At the r2SCAN level, Y2S2Te (Immm) shows a K0 of 51 GPa.
According to PBEsol, Nb5Rh (P2/m) has a K0 of 203 GPa.
According to HSE06, CsCuF3 (I4/mcm) has a K0 of 29 GPa.
At the PBEsol level, PbHg3Se4 (I-42m) shows a K0 of 46 GPa.
At the PBEsol level, FeBi2HfO6 (P21/c) shows a K0 of 151 GPa.
According to MACE-MPA-0 (machine-learned potential), NpP (Pm-3m) has a K0 of 126 GPa.
According to rVV10, PtV2Te6 (C2/m) has a K0 of 38 GPa.
According to r2SCAN, Al5GaP5As (P1) has a K0 of 87 GPa.
According to PET-OMat-S (machine-learned potential), TaTiP2 (Pc) has a K0 of 166 GPa.
At the PET-OMat-S (machine-learned potential) level, Pb3Si3C4Ge2 (Cm) shows a K0 of 75 GPa.
According to MACE-MPA-0 (machine-learned potential), Co3PtNi2Cu2Al8 (I4mm) has a K0 of 168 GPa.
At the r2SCAN level, Y2Ti2Ga2B (C2/m) shows a K0 of 86 GPa.
According to PBEsol, BaLaNi2As2 (P-3m1) has a K0 of 85 GPa.
At the PBEsol level, Cr2Pd6Ni (Fmmm) (remark: not the ground state) shows a K0 of 193 GPa.
According to PBEsol, Zn3SSeTe (Imm2) has a K0 of 63 GPa.
According to PET-OMat-S (machine-learned potential), BaPdBiSb (Cmcm) has a K0 of 49 GPa.
According to EAM (force field), FePtNi5 (R3m) has a K0 of 168 GPa.
At the PET-OMat-S+D3(BJ) (machine-learned potential) level, AgInSiSe4 (I-4) shows a K0 of 36 GPa.
At the PET-OMat-S (machine-learned potential) level, Sn2SiGeN4 (Cm) shows a K0 of 111 GPa.
At the PBEsol level, Au2Pd3Sn2 (C2/m) shows a K0 of 144 GPa.
According to PET-OMat-S (machine-learned potential), Sc2ZrTaNi8Ga4 (Imm2) has a K0 of 143 GPa.
According to PBEsol, orthorhombic RuB2 has a K0 of 304 GPa. When RuB2 (Pmmn) is measured, the bulk modulus is 281 GPa (X-ray diffraction under pressure).
According to PBEsol, Li2AgPSe4 (I-42m) has a K0 of 36 GPa.
According to PET-OMat-S (machine-learned potential), Ca4Au2Ge (R-3m) has a K0 of 39 GPa.
At the PBEsol level, Mg4RhAu2Ag (R-3m) shows a K0 of 96 GPa.
At the PBEsol level, Ti3Co2Ga3 (P-62m) shows a K0 of 152 GPa.
At the PET-MAD-S 1.6 (machine-learned potential) level, Ti3MoRh (Cmcm) shows a K0 of 147 GPa.
According to PET-OMat-S (machine-learned potential), InCu3Au4Sn4 (C2/m) has a K0 of 76 GPa.
According to MACE-MPA-0 (machine-learned potential), Bi6TeO12 (R-3) has a K0 of 86 GPa.
At the SevenNet-l3i5 (machine-learned potential) level, Nb2WCu2Al4 (Cm) shows a K0 of 148 GPa.
At the SevenNet-l3i5 (machine-learned potential) level, Sc4C2F (R-3m) shows a K0 of 98 GPa.
According to PET-MAD-S 1.6 (machine-learned potential), Sc3Zn2Ga (P-3m1) has a K0 of 74 GPa.